Calculated properties

MoZrS4 (No. 65), at 3 GPa
functional: DFT (LDA)
density of states within about 0.2 eV of the Fermi level: 0.735 states/eV per atom

ReMoS3Se (No. 156), at 6 GPa
functional: DFT-PBE
density of states within about 0.2 eV of the Fermi level: 0.519 states/eV per atom

CrTaO2S2 (No. 65), on the lattice of CrVO2S2
functional: DFT-PBE
density of states within about 0.2 eV of the Fermi level: 0.369 states/eV per atom
spin polarisation near the Fermi level: 39.61 %
largest spin moment on one atom: 2.552 μB

LiAgIn2 (No. 216)
functional: DFT-PBEsol
density of states within about 0.2 eV of the Fermi level: 0.275 states/eV per atom
mean Fermi velocity: 11.04 10⁵ m/s

VReTe4 (No. 187), at 0.5 GPa
functional: DFT-PBEsol
density of states within about 0.2 eV of the Fermi level: 0.672 states/eV per atom
spin polarisation near the Fermi level: -26.31 %
largest spin moment on one atom: 0.774 μB

AuInSTe (No. 160)
functional: r2SCAN+rVV10
density of states within about 0.2 eV of the Fermi level: 0.048 states/eV per atom

TiVO4 (Cmmm), -0.5% uniaxial strain along [001]
functional: PW91
density of states within about 0.2 eV of the Fermi level: 0.464 states/eV per atom
spin polarisation near the Fermi level: 94.86 %
largest spin moment on one atom: 0.910 μB

CoPd3Ge2Si2 (No. 6)
functional: PW91
density of states within about 0.2 eV of the Fermi level: 0.292 states/eV per atom

TaSnS4, 2D form
functional: RPBE
density of states within about 0.2 eV of the Fermi level: 0.486 states/eV per atom

CSi3 (P3m1)
functional: rSCAN
density of states within about 0.2 eV of the Fermi level: 0.221 states/eV per atom
mean Fermi velocity: 5.629 10⁵ m/s

W3Mo2N5 (Amm2)
functional: optB86b-vdW
density of states within about 0.2 eV of the Fermi level: 0.517 states/eV per atom

NbSSe, 2D form, +1% biaxial strain in its plane
functional: DFT-PBEsol
density of states within about 0.2 eV of the Fermi level: 0.911 states/eV per atom
energy relative to the unstrained cell: 2.411 meV/atom
mean in-plane stress, positive in tension: 1.327 N/m

ScPSe2Te2 (No. 187)
functional: rSCAN
density of states within about 0.2 eV of the Fermi level: 0.622 states/eV per atom

ordered Ta0.75Nb0.25C (No. 166), +3% biaxial strain in the (0001) plane, other dimensions held
functional: DFT (LDA)
density of states within about 0.2 eV of the Fermi level: 0.362 states/eV per atom
mean in-plane stress, positive in tension: 21.44 GPa

GeIn2S2Te2 (No. 119)
functional: DFT-PBE
density of states within about 0.2 eV of the Fermi level: 0.321 states/eV per atom

cubic SrRuO3 (Pm-3m)
functional: PW91
remark: not the ground state
density of states within about 0.2 eV of the Fermi level: 0.437 states/eV per atom
spin polarisation near the Fermi level: -5.74 %
largest spin moment on one atom: 1.215 μB
experimental value: SrRuO3 (Pnma): ordered moment = 1.4 μB (for Ru, at a low temperature, by neutron diffraction, on a powder)